Calculated properties

B19 TiNi [No. 51] / HSE06 / volume 13.4 Å³ per atom [measured: TiNi (P21/m): volume 13.73 Å³/atom (diffraction)]
tetragonal ScZrN₂ [No. 123], under uniaxial strain of -1.5% in the [110] direction / optB88-vdW / volume 11.6 Å³ per atom